Computed values

intermetallic FePt2Ni3 (P4/mmm), +1% biaxial strain in the (001) plane by DFT (PBEsol) => lattice constant a 2.661 Å, lattice constant c 10.44 Å, density 13.98 g/cm³, mean distance to the nearest neighbour 2.530 Å, shortest distance from Pt to its first shell of neighbours 2.598 Å, longest distance from Pt to its first shell of neighbours 2.661 Å
Ag2CuSn (P3m1), at 2.5 GPa by DFT (PBE) => lattice constant a 3.060 Å, lattice constant c 8.953 Å, density 9.103 g/cm³, mean distance to the nearest neighbour 2.760 Å, shortest distance from Cu to its first shell of neighbours 2.688 Å, longest distance from Cu to its first shell of neighbours 3.060 Å
In3GaN3As (Pm) by r2SCAN meta-GGA => lattice constant a 6.101 Å, lattice constant b 3.573 Å, lattice constant c 6.304 Å, density 6.419 g/cm³, mean distance to the nearest neighbour 2.149 Å, β of the conventional cell 90.29 °
K2NaMnF6 (I4/mmm), -2.4% biaxial strain in the (001) plane by DFT (PBE) => lattice constant a 5.737 Å, lattice constant c 8.936 Å, density 3.050 g/cm³, mean distance to the nearest neighbour 2.159 Å, shortest distance from Na to its first shell of neighbours 2.187 Å, longest distance from Na to its first shell of neighbours 2.312 Å [measured: unstrained K2NaMnF6 (tetragonal distorted elpasolite, I4/mmm): a = 5.778, c = 8.577 Å]
rock-salt silver chloride (Fm-3m) by DFT (PBE) => lattice constant a 5.610 Å, density 5.391 g/cm³, mean distance to the nearest neighbour 2.805 Å, shortest distance from Cl to its first shell of neighbours 2.805 Å, longest distance from Cl to its first shell of neighbours 2.805 Å [measured: a = 5.549 Å (chlorargyrite, rock salt, 299 K, X-ray diffraction), density 5.56 g/cm³ (single crystal, 293 K)]
WMoO6 (Pmma) by DFT (PBE) => lattice constant a 7.539 Å, lattice constant b 7.538 Å, lattice constant c 4.067 Å, density 5.399 g/cm³, mean distance to the nearest neighbour 1.822 Å, shortest distance from O to its first shell of neighbours 1.715 Å
titanium cobalt silicide TiCoSi (Pnma), -3% uniaxial strain along [010] by DFT (PBE) => lattice constant a 6.173 Å, lattice constant b 3.601 Å, lattice constant c 6.987 Å, density 5.769 g/cm³, mean distance to the nearest neighbour 2.378 Å, shortest distance from Si to its first shell of neighbours 2.269 Å [measured: TiCoSi (Pnma): a = 6.1 Å (powder, Guinier X-ray diffraction, on the paper's own axes)]
ScTaNb2Mn2 (Imm2) by DFT (PBEsol) => lattice constant a 5.095 Å, lattice constant b 5.383 Å, lattice constant c 6.947 Å, density 9.091 g/cm³, mean distance to the nearest neighbour 2.633 Å, shortest distance from Nb to its first shell of neighbours 2.530 Å
La2Mn3Al9 (Cmcm) by DFT (PBE) => lattice constant a 13.24 Å, lattice constant b 7.776 Å, lattice constant c 9.838 Å
rock-salt europium monoxide, -1% uniaxial strain along [111] by DFT (PBE) => lattice constant a 5.049 Å, density 8.671 g/cm³, mean distance to the nearest neighbour 2.524 Å, shortest distance from Eu to its first shell of neighbours 2.524 Å, longest distance from Eu to its first shell of neighbours 2.524 Å, mean transverse strain 0.255 % [measured: unstrained EuO (Fm-3m): density 8.21 g/cm³; unstrained EuO (rock salt, Fm-3m): a = 5.144 Å (300 K)]
titanium molybdenum carbide TiMoC (I-4m2), -0.5% biaxial strain in the (001) plane by DFT (PBE) => lattice constant a 4.245 Å, lattice constant c 8.616 Å, density 6.665 g/cm³, mean distance to the nearest neighbour 2.051 Å, shortest distance from Mo to its first shell of neighbours 2.007 Å, longest distance from Mo to its first shell of neighbours 2.128 Å
tantalum vanadium hydride TaVH (Cm), +0.5% biaxial strain in the (001) plane by DFT (PBEsol) => lattice constant a 4.625 Å, lattice constant b 3.238 Å, lattice constant c 4.446 Å, density 11.62 g/cm³, mean distance to the nearest neighbour 1.830 Å, shortest distance from H to its first shell of neighbours 1.770 Å
HfZrS2Se2 (Cm) by PBE+D3(BJ) => lattice constant a 13.41 Å, lattice constant b 3.674 Å, lattice constant c 6.356 Å, density 5.924 g/cm³, mean distance to the nearest neighbour 2.581 Å, β of the conventional cell 118.3 °
rhombohedral cesium germanium bromide (R3m) by DFT (PBEsol) => lattice constant a 7.739 Å, lattice constant c 9.555 Å, density 4.476 g/cm³, mean distance to the nearest neighbour 2.873 Å, shortest distance from Ge to its first shell of neighbours 2.623 Å, longest distance from Ge to its first shell of neighbours 2.869 Å [measured: a = 7.905, c = 9.976 Å (powder X-ray diffraction)]
beta-CrPO4 (Cmcm) by PBE+U => lattice constant a 5.231 Å, lattice constant b 7.916 Å, lattice constant c 6.297 Å [measured: a = 5.165, b = 7.75, c = 6.131 Å (on the paper's own axes)]
intermetallic FeMnNi (Fmm2), +1% uniaxial strain along [100] by DFT (PBE) => lattice constant a 3.531 Å, lattice constant b 3.565 Å, lattice constant c 10.57 Å, density 8.462 g/cm³, mean distance to the nearest neighbour 2.476 Å, shortest distance from Fe to its first shell of neighbours 2.461 Å
tantalum tungsten carbide Ta3W2C5 (C2/m), -4.5% biaxial strain in the (001) plane by DFT (PBEsol) => lattice constant a 9.879 Å, lattice constant b 2.969 Å, lattice constant c 7.880 Å, density 15.99 g/cm³, mean distance to the nearest neighbour 2.129 Å, shortest distance from Ta to its first shell of neighbours 2.125 Å
LiF (Fm-3m) by DFT (PBE) => lattice constant a 4.059 Å, density 2.576 g/cm³, mean distance to the nearest neighbour 2.030 Å, shortest distance from F to its first shell of neighbours 2.030 Å, longest distance from F to its first shell of neighbours 2.030 Å [measured: a = 4.02 Å, density 2.64 g/cm³ (single crystal, 295.4 K)]
indium gallium aluminum oxide InGaAl2O6 (Cm), -0.5% biaxial strain in the (001) plane by DFT-LDA => lattice constant a 11.30 Å, lattice constant b 2.969 Å, lattice constant c 6.204 Å, density 5.526 g/cm³, mean distance to the nearest neighbour 1.870 Å, shortest distance from O to its first shell of neighbours 1.739 Å
HfTiN (Cmmm), -1% biaxial strain in the (010) plane by DFT (PBE) => lattice constant a 6.966 Å, lattice constant b 7.585 Å, lattice constant c 3.120 Å, density 9.684 g/cm³, mean distance to the nearest neighbour 2.129 Å, shortest distance from N to its first shell of neighbours 2.088 Å
palladium hydride (Fm-3m) by r2SCAN meta-GGA => lattice constant a 4.107 Å, density 10.30 g/cm³, mean distance to the nearest neighbour 2.053 Å, shortest distance from Pd to its first shell of neighbours 2.053 Å, longest distance from Pd to its first shell of neighbours 2.053 Å [measured: a = 4.09 Å]
cubic gallium nitride by DFT (PBEsol) => lattice constant a 4.496 Å, density 6.118 g/cm³, mean distance to the nearest neighbour 1.947 Å, shortest distance from Ga to its first shell of neighbours 1.947 Å, longest distance from Ga to its first shell of neighbours 1.947 Å [measured: a = 4.511 Å (cubic (c-GaN), 300 K), density 6.095 g/cm³ (zincblende)]
delta-molybdenum mononitride (P63mc), +0.8% biaxial strain in the (0001) plane by r2SCAN meta-GGA => lattice constant a 5.795 Å, lattice constant c 5.613 Å, density 8.949 g/cm³, mean distance to the nearest neighbour 2.147 Å, shortest distance from Mo to its first shell of neighbours 2.134 Å, longest distance from Mo to its first shell of neighbours 2.228 Å [measured: unstrained MoN (hexagonal): density 9.18 g/cm³ (theoretical (full) density); unstrained MoN (hexagonal, N superlattice, P63mc): a = 5.725, c = 5.608 Å]
Na3LiS4 (P-6m2), -1% uniaxial strain along [0001] by DFT (PBEsol) => lattice constant a 4.322 Å, lattice constant c 10.07 Å, density 2.081 g/cm³, mean distance to the nearest neighbour 2.471 Å, shortest distance from Li to its first shell of neighbours 2.714 Å, longest distance from Li to its first shell of neighbours 2.714 Å
Nb2CN (Cmmm) by DFT (PBEsol) => lattice constant a 4.403 Å, lattice constant b 13.26 Å, lattice constant c 4.407 Å, density 8.201 g/cm³, mean distance to the nearest neighbour 2.176 Å, shortest distance from Nb to its first shell of neighbours 2.137 Å
SnGeSi4O12 (C2) by DFT (PBEsol) => lattice constant a 14.18 Å, lattice constant b 4.878 Å, lattice constant c 8.972 Å, density 3.389 g/cm³, mean distance to the nearest neighbour 1.647 Å, β of the conventional cell 128.5 °
ZrTi5N6 (C2/m), +2% biaxial strain in the (001) plane by r2SCAN meta-GGA => lattice constant a 5.381 Å, lattice constant b 9.325 Å, lattice constant c 5.219 Å, density 5.598 g/cm³, mean distance to the nearest neighbour 2.121 Å, shortest distance from N to its first shell of neighbours 2.091 Å
NbMoS3Se, atomically thin sheet by DFT (PBE) => lattice constant a 3.313 Å, lattice constant b 5.738 Å, mean distance to the nearest neighbour 2.451 Å, height between the outermost atoms 3.268 Å, shortest distance from Nb to its first shell of neighbours 2.459 Å, longest distance from Nb to its first shell of neighbours 2.621 Å
Si (Pm-3m), +1% biaxial strain in the (111) plane by DFT (PBEsol) => lattice constant a 2.520 Å, density 2.914 g/cm³, mean distance to the nearest neighbour 2.520 Å, shortest distance from Si to its first shell of neighbours 2.520 Å, longest distance from Si to its first shell of neighbours 2.520 Å, strain normal to the (111) plane -1.379 % [measured: unstrained Si (phase not stated): density 2.33 g/cm³ (p+ diffused layer)]
Mg2CdZnO4 (Pm) by r2SCAN meta-GGA => lattice constant a 5.326 Å, lattice constant b 3.319 Å, lattice constant c 5.836 Å, density 4.675 g/cm³, mean distance to the nearest neighbour 1.994 Å, β of the conventional cell 90.41 °
WSSe (P-6m2), at 4.5 GPa by PBE+D3(BJ) => lattice constant a 3.175 Å, lattice constant c 23.98 Å, density 9.359 g/cm³, mean distance to the nearest neighbour 2.447 Å, shortest distance from Se to its first shell of neighbours 2.509 Å, longest distance from Se to its first shell of neighbours 2.515 Å
Al2AsSb (Cm) by DFT (PBEsol) => lattice constant a 21.78 Å, lattice constant b 4.193 Å, lattice constant c 7.253 Å, density 3.998 g/cm³, mean distance to the nearest neighbour 2.527 Å, β of the conventional cell 109.4 °